First-principles data

| compound | space group | system | theory | result | experiment |
|---|---|---|---|---|---|
| rhombohedral Ni15OsIr2Zn2 intermetallic | R-3m | (0001) slab | DFT-r2SCAN | surface energy 2.01 J/m² | - |
| triclinic Cs2Mg2RhSb3O12 | P-1 | - | DFT-r2SCAN | density 5.08 g/cm3; decomposition energy ΔE_d (compound minus competing phases) -10 meV per atom; atomization energy per atom 4.47 eV per atom | - |
| triclinic Cd2(OH)F3·H2O | P1 | - | r2SCAN+rVV10 | net spin moment 0.00 μB/atom | - |
| orthorhombic GeS | Pmn2_1 | - | DFT-HSE06 | calculated min. direct gap 1.21 eV; calculated band gap in the presence of spin-orbit coupling 1.20 eV | GeS (Pnma): smallest direct gap = 1.6 eV (single crystal, room-temperature absorption); GeS (orthorhombic, Pnma): band gap = 1.8 eV |
| GaTi17O36 | I-4m2 | - | DFT-r2SCAN | atomic volume 11.4 Å³ per atom | - |
| tetragonal Ge2Ru3O10 | P-42_1m | - | DFT-r2SCAN | K_0 256 GPa | - |
| orthorhombic zinc oxide ZnO | Immm | - | DFT-HSE06 | calculated min. direct gap 2.33 eV | ZnO (wurtzite, P63mc): band gap = 3.2 eV |
| Sn5Se9 | R-3m | - | r2SCAN+rVV10 | density 5.67 g/cm3; decomposition energy ΔE_d (compound minus competing phases) 48 meV per atom; atomization energy per atom 3.38 eV per atom | - |